Crystal  Symmetry  System  measured  Functional  Remark  Result
InGa2AlO6  R-3, No. 148  +0.75% biaxial strain in the (0001) plane  -  r²SCAN  -  calculated minimum direct band gap 3.374 eV
TiNi6Si4  P-6m2  -  -  LDA  -  enthalpy of formation -0.69 eV atom⁻¹
LaHSe2  P21/m, No. 11  on the lattice of LaHS2  -  HSE  -  calculated minimum direct band gap 2.419 eV
AuBiF4  I41/amd, No. 141  -  -  r2SCAN+D4  -  enthalpy of formation -1.79 eV atom⁻¹
RuPdNi2  P4/mmm, No. 123  on the lattice of MnPdNi2  -  r²SCAN  doubtful: the cells may be in different spin or electronic states, so their differences needn't come from the stated change; without LO-TO splitting  maximum zone-center phonon frequency (no LO-TO splitting) 256 1/cm
Ag2PbTe3  Imm2  -  -  PBEsol+D3(BJ)  doubtful: it includes the strain energy of another functional's geometry  enthalpy of formation 0.15 eV atom⁻¹
Nb4GaSi  I422, No. 97  on the lattice of Zr4GaSi  -  HSEsol+SOC  -  calculated energy gap 0.00 eV
Rh3Cu  P4/mmm, No. 123  on the lattice of Ag3Cu  -  r²SCAN  -  mean distance to the closest neighbouring atom 2.782 Å; average of the 12 shortest interatomic distances from the Rh site 2.813 Å
Sn3SiGe4  Pmm2, No. 25  at 1.5 GPa  -  GGA-PBEsol  -  atomic volume 26.0 Å^3/atom
Cu3Au-type VPt3  -  -2% uniaxial strain along [111]  unstrained VPt3 (phase not stated): ordered moment = 1 μB (for V, 1.7 K, atomically ordered)  MN15-L  -  density of states within about 0.2 eV of the Fermi energy 0.999 states/eV per atom; spin polarization near the Fermi level 67.83 %; maximum spin magnetic moment on a single atom 2.032 Bohr magnetons
cubic BAs  F-43m  -  smallest direct gap = 4.12 eV (zinc blende, 300 K, spectroscopic ellipsometry)  HSE  -  calculated minimum direct band gap 4.126 eV
beta-CoAl  -  -  -  MS-PBEl  -  atomic volume 11.4 Å^3/atom
SrTa2O6  C2/m  on the lattice of CaTa2O6  unstrained SrTa2O6 (phase not stated): band gap = 4.4 eV (powder)  HSE  -  calculated energy gap 5.76 eV
AuPbAs  P3m1  -  -  HSE  -  atomic volume 24.3 Å^3/atom
HfTaSe2Te2  P2/m  -  -  BEEF-vdW  without LO-TO splitting  maximum zone-center phonon frequency (no LO-TO splitting) 215 1/cm
SnSi5  Imm2  -3% uniaxial strain along [001]  -  GGA-PBEsol  doubtful: the gap is so narrow that the bands may be crossed or inverted  calculated energy gap 0.05 eV
Sr2CaS3  P-3m1  -  -  r2SCAN+D4  -  calculated energy gap 2.84 eV
Ti6Mo2Cu3Ni  I4mm, No. 107  -  -  r²SCAN  -  atomic volume 14.6 Å^3/atom
CdZrGeO5  C2/c, No. 15  -  -  HSE  -  calculated minimum direct band gap 4.577 eV
Ti2Pt2GeSi  R3m, No. 160  -  -  r²SCAN  -  enthalpy of formation -1.02 eV atom⁻¹
Hf2V3Co  R-3m, No. 166  -  -  WC  -  density of states within about 0.2 eV of the Fermi energy 0.820 states/eV per atom
Al2WO6  P-31m, No. 162  -  -  GGA-PBEsol  without LO-TO splitting  maximum zone-center phonon frequency (no LO-TO splitting) 860 1/cm
GaAl2As3  Cmc21  -  -  r2SCAN+D3(BJ)-ATM  -  electron band mass 0.21 m0
ScMoV4  F-43m, No. 216  on the lattice of ScMoCr4  -  HSE  without LO-TO splitting  maximum zone-center phonon frequency (no LO-TO splitting) 366 1/cm
NbGa3  I4/mmm, No. 139  -  -  OFR2  -  calculated energy gap 0.00 eV
KMgRhCl6  P312, No. 149  -  -  GGA-PBEsol  -  min. optical phonon freq. at Γ (imag. as negative) 67.01 1/cm; average high-frequency dielectric constant 3.238; static refractive index n(0) averaged over directions 1.799; double refraction (ne − no) -0.215
LaLuV2O8  I-4m2, No. 119  on the lattice of LuInV2O8  -  GGA-PBEsol  without LO-TO splitting  maximum zone-center phonon frequency (no LO-TO splitting) 986 1/cm
NaCu3S2  P-3m1  -  -  r²SCAN  -  theoretical density 3.725 g cm⁻³; mean distance to the closest neighbouring atom 2.335 Å; unit-cell edge length a 5.046 Å; lattice parameter c 5.615 Å; average of the 6 shortest interatomic distances from the Na site 3.149 Å
CsRb2TcO4  I-4, No. 82  -  -  GGA-PBEsol  -  compression modulus 27 GPa
Sb2S2Te  R-3m, No. 166  -1.5% biaxial strain in the (0001) plane  -  r2SCAN+D3(BJ)  -  energy difference ΔE with respect to the unstrained lattice 3.853 meV/atom; mean in-plane stress (negative in compression) -1.538 GPa
Sn3NO4F3  R3  -  -  r²SCAN  -  theoretical density 4.248 g cm⁻³; mean distance to the closest neighbouring atom 1.767 Å; unit-cell edge length a 11.29 Å; lattice parameter c 5.219 Å; average of the 4 shortest interatomic distances from the N site 1.574 Å
tetragonal GeP  I4mm  -  GeP (C2/m): band gap = 0.9 eV  HSE06+D3(BJ)  -  calculated energy gap 0.00 eV